Simulation summary

Q: What does DFT (PBEsol) give for cubic GaPdV6 [#200]?
A: The volume is 13.4 Å³/atom.

Task: estimate the DFT (PBEsol) result for trigonal Ce2STeH2 [#164].
Answer: volume 17.9 Å³/atom

Q: What does PET-OMat-S (machine-learned potential) give for orthorhombic W5Ti2 [#69] (biaxially strained by -1.5% in the (001) plane)?
A: The volume is 16.0 Å³/atom.

Task: estimate the WC result for cubic HgO [#221].
Answer: volume 13.2 Å³/atom
In the lab, HgO (Imm2) shows a volume of 16.13 Å³/atom (diffraction).

Task: estimate the SCAN+rVV10 result for orthorhombic CdK2Ge [#63].
Answer: volume 32.7 Å³/atom

Task: estimate the r2SCAN meta-GGA result for tetragonal B7N4P3 [#119] ([100] axis strained uniaxially by +1%).
Answer: volume 8.2 Å³/atom

Task: estimate the DFT (PBEsol) result for Ca3SnGe5P6 [Cm].
Answer: volume 20.8 Å³/atom

Q: What does DFT (PBEsol) give for La2YBiTe2 [Imm2] (+2.4% uniaxial strain along [001])?
A: The volume is 32.2 Å³/atom.

Q: What does DFT (PBEsol) give for cubic Zr4N [#221]?
A: The volume is 18.4 Å³/atom.

Q: What does r2SCAN meta-GGA give for monoclinic Co6IrCu2Ru6 [#8] ([001] axis strained uniaxially by -0.8%) (remark: not the ground state)?
A: The volume is 12.6 Å³/atom.

Task: estimate the r2SCAN meta-GGA result for GaAlTe2 [I4/mcm].
Answer: volume 29.0 Å³/atom

Task: estimate the BEEF-vdW result for YPd5Al2 [I4/mmm] (at 20 GPa).
Answer: volume 14.5 Å³/atom

Q: What does MS0 give for cubic GaRu2V [#221]?
A: The volume is 13.3 Å³/atom.

Task: estimate the r2SCAN meta-GGA result for BaCuO6I [P-31c].
Answer: volume 14.9 Å³/atom

Task: estimate the r2SCAN meta-GGA result for monoclinic CuPdRh6 [#12].
Answer: volume 13.6 Å³/atom

Q: What does r2SCAN meta-GGA give for tetragonal ordered ScPdCuGa0.5Al0.25In0.25 [#121]?
A: The volume is 15.8 Å³/atom.

Q: What does DFT (PBEsol) give for monoclinic HfSc5N5 [#12] (at p = 9 GPa)?
A: The volume is 11.7 Å³/atom.

Task: estimate the LDA+SOC result for trigonal ordered TiS1.5Te0.5 [#156] (at p = 4 GPa).
Answer: volume 17.9 Å³/atom

Q: What does r2SCAN meta-GGA give for tetragonal MnBa2Se4 [#139] (remark: not the ground state)?
A: The volume is 28.5 Å³/atom.

Task: estimate the AM05 result for AlB2-type HfB2 [#191].
Answer: volume 9.7 Å³/atom
When it is measured, the volume is 9.90 Å³/atom (diffraction).

Task: estimate the DFT (PBEsol) result for Ni4Cu5Sn3 [P3m1] (-0.5% biaxial strain in the (11-20) plane).
Answer: volume 13.1 Å³/atom

Task: estimate the r2SCAN meta-GGA result for Hg2Zn2SSe3 [R3m].
Answer: volume 25.2 Å³/atom

Q: What does bond-order (force field) give for cubic ordered CdTe0.75Se0.25 [#215] (biaxially strained by +0.8% in the (001) plane)?
A: The volume is 32.5 Å³/atom.

Q: What does HSE06 hybrid DFT give for Cs2SiF6 [Fm-3m] (-1% biaxial strain in the (111) plane)?
A: The volume is 20.1 Å³/atom.
Experimentally, unstrained Cs2SiF6 (Fm-3m) has a volume of 19.52 Å³/atom (diffraction).

Task: estimate the MACE-MPA-0 (machine-learned potential) result for trigonal Sn7Si2C3 [#156] (at p = 6 GPa) (remark: doubtful: it relaxed to a cell whose proportions differ from the given one's by over 8%).
Answer: volume 19.5 Å³/atom

Q: What does SevenNet-l3i5 (machine-learned potential) give for trigonal RuSrTeO6 [#149]?
A: The volume is 14.7 Å³/atom.

Q: What does DFT (PBEsol) give for monoclinic ordered Mg2Si0.75Ge0.25O4 [#6]?
A: The volume is 10.5 Å³/atom.

Task: estimate the DFT (PBEsol) result for V5RhCd2 [P-4m2].
Answer: volume 14.5 Å³/atom

Q: What does r2SCAN meta-GGA give for rhombohedral Mo3Cr3Si2 [#148] (at p = 5 GPa)?
A: The volume is 12.8 Å³/atom.

Task: estimate the PET-MAD-S 1.6 (machine-learned potential) result for monoclinic SnHgCu4 [#12].
Answer: volume 14.9 Å³/atom

Q: What does GAM give for tetragonal Cu2Ni5Ti [#139]?
A: The volume is 11.8 Å³/atom.

Task: estimate the r2SCAN meta-GGA result for LaScOTe2 [P4/nmm].
Answer: volume 26.3 Å³/atom